Calculated properties

Calculations on CaZnF4 (010) (Cmmm, #65) (10.6 Å film) with PBE0@PBE yield an ionization energy of 9.99 eV.
Calculations on SrMg2N2 (11-20) (P-3m1, #164) (7.3 Å film) with DFT-PBEsol yield an ionization energy of 2.87 eV.
With DFT-PBE, we obtain for Cd3STe2 (100) (I-4m2, #119) (9.1 Å film) an ionization energy of 5.34 eV.
With DFT-PBEsol, we obtain for Ba2HF3 (11-20) (R3m, #160) (6.6 Å film) an ionization energy of 3.84 eV.
Calculations on an atomically thin sheet of VOBr (Pmmn, #59) (2 layers) with r²SCAN+rVV10 yield an ionization energy of 5.41 eV.
Calculations on rhombohedral In2O3 (0001) (4.8 Å film) with DFT-PBEsol yield an ionization energy of 5.65 eV. As measured, In2O3 (Ia-3) has an ionisation energy of 8.15 eV.
With revPBE, we obtain for GaAlNAs (11-20) (R3m, #160) (5.3 Å film) an ionization energy of 4.64 eV.
Calculations on an atomically thin sheet of tolbachite (CuCl2) (1 layer) with PBE0 yield an ionization energy of 8.37 eV.
With HSEsol, we obtain for K4PtNiH4 (110) (P4/mmm, #123) (5.7 Å film) an ionization energy of 2.77 eV.
Calculations on an atomically thin sheet of ZnAl2P2I2 with DFT-PBE (remark: doubtful) yield an ionization energy of 5.10 eV.
Calculations on an atomically thin sheet of ZrAsBr (P3m1, #156) (3 layers) with PBE+D3(BJ) (remark: doubtful) yield an ionization energy of 6.01 eV.
Calculations on In5AsSb4 (100) (I-4m2, #119) (7.0 Å film) with DFT-PBE yield an ionization energy of 4.61 eV.
With DFT-r2SCAN, we obtain for zinc-blende ZnS (110) (5.7 Å film) an ionization energy of 6.23 eV. Experimentally, the (110) surface of ZnS (F-43m) has an ionisation energy of 7.5 eV ((110) face, photoemission).
With PBE+D4, we obtain for BaSrF2Cl2 (110) (Imma, #74) (4.3 Å film) an ionization energy of 7.53 eV.
Calculations on the (11-20) surface of Mg3SSe2 (P3m1) (4.2 Å film) with HSE06@PBE yield an ionization energy of 7.11 eV.
Calculations on β-Si3N4 (0001) (P63/m, #176) (5.8 Å film) with optB88-vdW yield an ionization energy of 6.30 eV.
Calculations on an atomically thin sheet of InSe with vdW-DF-cx yield an ionization energy of 5.45 eV.
With HSE06@PBE, we obtain for the (11-20) surface of w-BN (P63mc) (5.1 Å film) an ionization energy of 7.41 eV.
Calculations on ZnO (10-10) (14.0 Å film) with PW91 yield an ionization energy of 5.83 eV. Measurements on it find an ionisation energy of 7.82 eV ((10-10) face).
With optB88-vdW, we obtain for an atomically thin sheet of BiSbSTe2 (R3m, #160) (2 layers) (remark: doubtful) an ionization energy of 4.66 eV.
Calculations on an atomically thin sheet of Ga2SeS (P3m1, #156) (1 layer) with PBE+D3(BJ) (remark: doubtful) yield an ionization energy of 5.94 eV.
Calculations on a (11-20) film of CdHgS2 (about 8 Å thick ({110} on the underlying cubic axes), with Se for the outermost S) with DFT-PBE yield an ionization energy of 5.52 eV.
Calculations on marcasite FeS2 (001) (Pnnm, #58) (8.5 Å film) with DFT-r2SCAN (remark: doubtful) yield an ionization energy of 5.13 eV.
Calculations on an atomically thin sheet of AlGaCl6 (C2, #5) (2 layers) with PBE+D4 yield an ionization energy of 7.89 eV.
With DFT (LDA), we obtain for CdHgSTe (11-20) (R3m, #160) (4.4 Å film) an ionization energy of 5.51 eV.
With HSE06+D3(BJ), we obtain for InGa2AlSb4 (11-20) (P3m1, #156) (11.0 Å film) an ionization energy of 5.11 eV.
Calculations on SnS2 (110) (I-42d, #122) (8.1 Å film) with DFT-PBE yield an ionization energy of 6.50 eV. Experimentally, SnS2 (P-3m1) has an ionisation energy of 6.44 eV (single crystal, 300 K, slight surface contamination, possible band bending, XPS).
Calculations on an atomically thin sheet of GaTe (R3m, #160) (1 layer) with r²SCAN+rVV10 yield an ionization energy of 5.58 eV. In experiments on GaTe (C2/m), the ionisation energy is 4.95 eV.
Calculations on ilmenite-type LiTaO3 (0001) (R-3, #148) (19.3 Å film) with DFT (LDA) yield an ionization energy of 7.06 eV.
With HSE03, we obtain for YScN2 (110) (P4/mmm, #123) (4.7 Å film) an ionization energy of 3.30 eV.
With PBE+D3(BJ), we obtain for a (11-20) film of SrCd2Sb2 (about 9 Å thick) an ionization energy of 3.91 eV.
Calculations on alpha-Rh2O3 (0001) (9.4 Å film) with revTPSS yield an ionization energy of 4.94 eV.